{"compound": "rhombohedral BaLuB2O6", "space_group": "R-3, no. 148", "method": "DFT (r2SCAN)", "remark": "without LO-TO splitting", "highest Γ-point phonon frequency [1/cm]": 1250}
{"compound": "monoclinic InGaAlVAs4", "space_group": "Pm, no. 6", "system": "uniaxial strain ∥ [100]: +1.6%", "method": "DFT (PBEsol)", "remark": "without LO-TO splitting", "highest Γ-point phonon frequency [1/cm]": 341}
{"compound": "cubic caesium lead chloride", "space_group": "Pm-3m, no. 221", "method": "hybrid DFT (HSE06)", "remark": "without LO-TO splitting", "highest Γ-point phonon frequency [1/cm]": 104}
{"compound": "orthorhombic Ti5Pd", "space_group": "Cmmm, no. 65", "system": "+3% [100] uniaxial strain, lateral dimensions fixed", "method": "MACE-MPA-0 (machine-learned potential)", "remark": "without LO-TO splitting", "highest Γ-point phonon frequency [1/cm]": 201}
{"compound": "1T-HfSe2", "space_group": "P-3m1", "system": "+1.6% uniaxial strain along [1-100], other dimensions held", "method": "rVV10", "remark": "without LO-TO splitting", "highest Γ-point phonon frequency [1/cm]": 202}
{"compound": "NiGe", "space_group": "P4/nmm", "system": "on the lattice of NiSi", "method": "DFT (r2SCAN)", "remark": "without LO-TO splitting", "highest Γ-point phonon frequency [1/cm]": 338}
{"compound": "cubic NaCdBi", "space_group": "F-43m, no. 216", "method": "PET-MAD-S 1.6 (machine-learned potential)", "remark": "without LO-TO splitting", "highest Γ-point phonon frequency [1/cm]": 162}
{"compound": "zircon-type scandium orthovanadate", "space_group": "I41/amd, no. 141", "method": "optB88-vdW", "remark": "without LO-TO splitting", "highest Γ-point phonon frequency [1/cm]": 911, "experiment": "highest zone-centre phonon = 914.2 cm⁻¹ (powder, Raman)"}